compound & space group & system & experimental value & method & remark & result \\
\hline
PbCuTe2 & P4/mmm & - & - & DFT-PBEsol & - & lattice parameter a 4.265 Å; unit-cell parameter c 5.897 Å; density 8.143 g cm⁻³; average nearest-neighbor distance ⟨d$_{NN}$⟩ 2.948 Å \\
ordered ZnSe$_{0.5}$Te$_{0.5}$ & #160 & - & - & DFT-PBE & - & lowest optical phonon frequency at Γ (imaginary shown as negative) 47.16 cm⁻¹ \\
ordered Cd$_{0.5}$Mg$_{0.5}$Se & #156 & - & - & PBE0@PBE & - & computed minimum direct energy gap 2.832 eV \\
TiW$_2$ & #69 & - & - & DFT-PBE & - & average volume per atom 16 Å^3/atom \\
RuPdNi$_2$Si$_4$ & #6 & - & - & DFT-PBEsol & - & electronic DOS in a window of about ±0.2 eV centered on the Fermi energy 0.219 states/eV per atom \\
Hf$_4$Ir$_7$Co & #12 & - & - & PET-OMat-S (machine-learned potential) & - & average volume per atom 16 Å^3/atom \\
Co4IrSi10 & C2/m & - & - & DFT-r2SCAN & - & formation enthalpy -0.4 eV per atom \\
In3NP2 & P3m1 & - & - & PET-OMat-S (machine-learned potential) & - & lowest optical phonon frequency at Γ (imaginary shown as negative) 45.49 cm⁻¹ \\
CaIrO3-type Ga2O3 & Cmcm & - & Ga2O3 (C2/m): volume 10.44 Å³/atom (273 K, diffraction) & GFN1-xTB (tight binding) & - & average volume per atom 10 Å^3/atom \\
scandium niobate (ScNbO$_4$) & #115 & at p = 10 GPa & - & DFT-PBEsol & - & average volume per atom 10 Å^3/atom \\
TiVO$_4$ & #119 & (110)-plane biaxial strain: +2.4% & - & DFT-PBE & - & magnetic moment per atom 0.2 μB per atom \\
SnCuO$_2$ & #99 & - & - & PBE+D3(BJ) & - & electronic DOS in a window of about ±0.2 eV centered on the Fermi energy 0.434 states/eV per atom; average Fermi velocity 3.303 10⁵ m/s \\
GeBi2Te4 & R-3m & -1% biaxial strain in the (0001) plane & unstrained GeBi2Te4 (R-3m): highest zone-centre phonon 152 cm⁻¹ (single crystal, 300 K, Raman scattering) & rVV10 & without LO-TO splitting & highest phonon wavenumber at q = 0 (without LO–TO splitting) 143 cm⁻¹ \\
SrPd$_2$Sb$_2$ & #139 & lattice parameters set to SrPd$_2$As$_2$ values & - & rev-vdW-DF2 & - & electronic DOS in a window of about ±0.2 eV centered on the Fermi energy 0.329 states/eV per atom \\
Mg$_5$Al$_3$ & #5 & - & - & DFT (LDA) & - & average volume per atom 19 Å^3/atom \\
Co5Pd3 & Pm & - & - & DFT-PBEsol & - & lattice parameter a 4.502 Å; cell parameter along the b axis 2.601 Å; unit-cell parameter c 8.300 Å; density 10.49 g cm⁻³; average nearest-neighbor distance ⟨d$_{NN}$⟩ 2.464 Å; lattice parameter β (conventional cell) 90.25 degrees \\